tetragonal Mn2 O4 Zr1 (P4122) by r²SCAN+U → atomic volume 12.8 Å3/atom
CdOI2 (I4/mmm) by r²SCAN+rVV10 → atomic volume 25.7 Å3/atom
tetragonal BaO (baria) (P42/mnm) by DFT-r2SCAN → atomic volume 27.0 Å3/atom
ZrCrGe2 (Pbam), no spin by DFT-r2SCAN → atomic volume 15.8 Å3/atom
monoclinic Ni1 O5 Sn2 (P21/c) by r²SCAN+U+rVV10 → atomic volume 11.3 Å3/atom
triclinic Mo2 Si1 Zr2 (P-1) by DFT-r2SCAN → atomic volume 17.9 Å3/atom
monoclinic Pb3(PO4)2 (trilead bis(orthophosphate)) (C2/c) by r²SCANh → atomic volume 15.7 Å3/atom [expt.: volume = 13.93 Å³/atom (diffraction)]
monoclinic As2 Au1 In1 Na2 (P21/m) by r²SCAN+rVV10 → atomic volume 22.3 Å3/atom